[r2SCAN] Au9Nb2V in P-3m1: enthalpy of formation = 0.1 eV per atom
[LDA] PSF3 in Pmn21: mh* (harmonic average over directions) = 1.621 mₑ
[PET-OMAD-S (machine-learned potential)] Mo2NbTi in Fm-3m: enthalpy of formation = -0.1 eV per atom
[r2SCAN] LaCoH6 in R-3m, -0.5% biaxial strain in the (0001) plane: lowest zone-centre optic mode frequency (negative when imaginary) = 101.0 cm⁻¹, mean high-frequency relative permittivity = 6.506, n_avg (long-wavelength limit, mean over directions) = 2.551, ne − no = 0.053
[PET-OMat-S (machine-learned potential)] Ga2Al2AsSb3 in R3m: enthalpy of formation = -0.2 eV per atom
[rVV10] C2CuN3 in Cmcm: unit cell dimension a = 3.443 angstrom, unit cell dimension b = 5.881 angstrom, lattice parameter c = 15.91 angstrom, density ρ = 2.672 g cm⁻³, average nearest-neighbor distance = 1.300 angstrom [experiment: a = 3.563, b = 6.111, c = 15.259 Å (293 K, powder X-ray diffraction, on the paper's own axes)]
[optPBE-vdW] Co2Zn2Ge in P-3m1, -2.4% uniaxial strain along [11-20] (remark: without LO-TO splitting): highest phonon wavenumber at q = 0 (without LO–TO splitting) = 285 cm⁻¹
[r2SCAN] AlC2Mo2Nb in P63/mmc: electrical resistivity at 300 K = 46 uOhm cm
[PBEsol] Cd4STe4Zn in R3m: mh* (harmonic average over directions) = 0.141 mₑ, isotropic shear modulus μ (Hill approximation) = 15.90 GPa, isotropic Young's modulus in the Voigt–Reuss–Hill (VRH) scheme = 42.70 GPa, C11 = 69.63 GPa, C12 = 33.32 GPa
[SCAN] Hf2C in Fd-3m: calculated Eg = 0.0 eV
[PBEsol] Al2In2La in I4/mmm: cell volume per atom = 24 Å³ per atom
[LDA] CdCl6RbTl in P312 (remark: doubtful: it relaxed to a cell whose proportions differ from the given one's by over 8%): C13 = 13.84 GPa, C33 = 11.57 GPa, C44 = 8.03 GPa, Voigt-Reuss-Hill Poisson ratio ν_VRH = 0.343, longitudinal wave velocity of the polycrystalline aggregate = 2.527 km s⁻¹, S-wave velocity of the polycrystalline material = 1.236 km s⁻¹
[LDA] Cu2HgPbSe4 in I-42m: lowest zone-centre optic mode frequency (negative when imaginary) = 40.80 cm⁻¹
[LDA] CsRbSe in F-43m: me* = 0.30 mₑ
[vdW-DF2] BiOSbSe2 in Cmc21 (remark: doubtful: it relaxed to a cell whose proportions differ from the given one's by over 8%): mh* (harmonic average over directions) = 0.653 mₑ, alloy formation enthalpy from the Cmc21 parent compounds Bi2OSe2 and Sb2OSe2 = 33.57 meV/atom
[PET-OMat-S (machine-learned potential)] MgSiTe4Tl2 in I-42m, uniaxially strained by -3% along [100]: cell volume per atom = 33 Å³ per atom
[AM05] CaCuSb in P63/mmc, constrained to the CaCuAs lattice (remark: without LO-TO splitting): highest phonon wavenumber at q = 0 (without LO–TO splitting) = 298 cm⁻¹
[MACE-MPA-0 (machine-learned potential)] Co4Cu5 in I4/mmm: C44 = 101.2 GPa, Voigt-Reuss-Hill Poisson ratio ν_VRH = 0.309, longitudinal wave velocity of the polycrystalline aggregate = 5.221 km s⁻¹, S-wave velocity of the polycrystalline material = 2.742 km s⁻¹, θD from the mean sound velocity = 404.6 K
[PET-MAD-S 1.6 (machine-learned potential)] C6HfNbSi4 in Cm: cell volume per atom = 12 Å³ per atom
[PBEsol] Au3Cu3Hf3TiZr2 in Cmm2 (remark: doubtful: it relaxed to a cell whose proportions differ from the given one's by over 8%): longitudinal wave velocity of the polycrystalline aggregate = 4.298 km s⁻¹, S-wave velocity of the polycrystalline material = 2.247 km s⁻¹, θD from the mean sound velocity = 288.8 K
[r2SCAN] AlMgNbO6Sr in F-43m (remark: doubtful): mh* (harmonic average over directions) = 1.262 mₑ
[PBEsol+DMFT] HfPRh in P-62m: max. long-lived d moment (PM state) = 0.069 Bohr magnetons, largest instantaneous d-shell magnetic moment = 1.195 Bohr magnetons, quasi-particle mass in units of the bare band mass = 1.066
[HSE06] Ga2AlIn2Sb5 in R3m: calculated direct band gap = 0.430 eV, mh* (harmonic average over directions) = 0.087 mₑ
[LDA] Ti2Zn in P63/mmc: enthalpy of formation = -0.1 eV per atom